Crystal, Symmetry, System, Theory, Remark, Calculated band gap [eV], measured
Pt4In, -, "(100)-oriented film, approximately 9 Å thick, {310} in cubic notation", r²SCAN, -, 0.0, -
monoclinic BaSrCo4O6, C2/m, -, HISS, "doubtful: the cells may differ in a second way, such as a distortion that only some of them made, so their differences needn't come from the stated change", 3.4, -
trigonal LiTl2GaF6, P-3m1, "(11-20) face, d_slab = 8.8 Å", HSEsol, -, 6.1, -
PtNi2, Cmcm, "(010) surface, 11.0 Å film", HSE, -, 0.0, -
Ba2RhNi, R3m, -, GGA-PBEsol, -, 0.0, -
ScCu2Si, Cmcm, "(001) surface, 12.6 Å film", WC, -, 0.0, -
YAuIn, P-62m, -, LDA, -, 0.0, -
rhombohedral Ta3C2, R-3m, "(11-20) face, d_slab = 10.9 Å", HSE, -, 0.0, -
Hf3RhPd2Al3, -, "(10-10)-oriented film, ca. 12 Å thick, in the ordered crystal's own setting", HSE, -, 0.0, -
tetragonal Ta2TiO6, P42/mnm, "(001) face, d_slab = 17.8 Å", r2SCAN+rVV10, -, 0.0, -
tetragonal Ta4GaB, P4/mcc, "(110) face, d_slab = 8.5 Å", r²SCAN, -, 0.0, -
cubic NaCdP, F-43m, -, LC-ωPBE, -, 5.4, -
monoclinic Ta2Mn2NbNi, C2/m, -, HSE, -, 0.0, -
CsPdO6I, P312, "(11-20) surface, 7.7 Å film", HSE, -, 1.9, -
Sr2ZnWO6, I4/m, "(100) surface, 5.5 Å film", HSE12s, -, 4.8, -
orthorhombic CsZnAgS2, Cmme, -, DD-RSH-CAM, -, 3.9, band gap = 2.12 eV (UV-vis diffuse reflectance)